Calculated properties

Li6SbOF (F-43m) by r²SCAN+rVV10 → mass density 2.47 g/cc, energy above the convex hull of competing phases 181 meV per atom, cohesive energy of the solid 3.33 eV per atom
YAl3S6 (Cc), NM calculation by r²SCAN+rVV10 → calculated E_gap 2.82 eV
MgCoO3 (Fddd) by r²SCAN+U → volume per atom 10.0 A^3/atom
Sr3Er2Ru12O36 (P-3m1), transition: Néel by r²SCAN fit to orders, Monte Carlo → Néel temperature from energy mapping 218 K
TiMn3RuP4 (C2/m) by r²SCAN+rVV10 → largest atomic magnetic moment 3.50 μ_B, saturation magnetization 0.00 T, absolute DOS spin polarization at EF 0.00 %, ferromagnetic stabilization energy relative to the lowest competing magnetic order -65 meV per magnetic atom
SrSb2 (P2_1/m) by r²SCAN+rVV10 → mass density 5.74 g/cc, total density of states (TDOS) at EF 0.02 per eV per atom
Y2PtSe4 (P21/c) by r²SCAN+rVV10 → volume per atom 24.0 A^3/atom
praseodymium cobalt oxide (PrCoO3) (Pnma) by r²SCAN+U (remark: 4f moments left out) → magnetic moment per atom 0.40 μB/atom
monazite-(Nd) (neodymium orthophosphate) by r2SCAN → volume per atom 12.3 A^3/atom [experiment: volume = 12.14 Å³/atom (diffraction)]
BiAl2O5 (P21) by r²SCAN+rVV10 → volume per atom 13.2 A^3/atom
MgAu (I4_1/amd) by r2SCAN → volume per atom 17.4 A^3/atom [experiment: MgAu (Pm-3m): volume = 17.48 Å³/atom (diffraction)]
CuTiO2(TeO3) (P2_12_12_1) by r²SCAN+rVV10 → calculated lowest direct bandgap 1.62 eV
Fe7O7(OH)5 (Cm) by r²SCAN+U+rVV10 → energy lowering from the trial's own spin structure to the most stable one found, whether collinear or non-collinear 4.9 meV per magnetic atom, non-collinear energy gain ΔE at fixed cell and atomic positions 3.0 meV per magnetic atom, noncollinear stabilization energy relative to the most stable collinear configuration 4.3 meV per magnetic atom, energy of the FM state above the lowest magnetic order (collinear or noncollinear) 132 meV per magnetic atom
CrTa2O7 (I-4m2) by r2SCAN → mass density 6.81 g/cc, energy above the convex hull of competing phases 77 meV per atom, cohesive energy of the solid 6.67 eV per atom, total density of states (TDOS) at EF 0.08 per eV per atom
vanadyl molybdate (VMoO5) (P4/n) by r2SCAN → largest atomic magnetic moment 0.61 μ_B, saturation magnetization 0.00 T, ferromagnetic stabilization energy relative to the lowest competing magnetic order -28 meV per magnetic atom [experiment: ordered moment = 0.41 μB (for V, 2 K, neutron powder diffraction)]
Na2CuNiF6 (P2_1/c), element: Ni by PBEsol+U+V (U and V by linear response) → PBEsol+U+V max. site moment 1.72 μ_B